Computed values

GW (G₀W₀@PBE) predicts that tetragonal Zn₂SSe [#115] (biaxially strained by +4.5% in the (001) plane, cell otherwise fixed) has a computed band gap of 2.2 eV.
PET-OMAD-S (machine-learned potential) predicts that zinc-blende BP has a volume of 12 Å³ per atom. Experimentally, it has a volume of 11.77 Å³/atom (diffraction).
PET-OMAD-S (machine-learned potential) gives tetragonal CdZnS₂ [#115] (remark: without LO-TO splitting) a top optical phonon of 304 cm⁻¹.
DFT (PBE) predicts that CaC2-type BaO₂ (+2.4% isotropic strain within the (001) plane) has a computed band gap of 2.2 eV.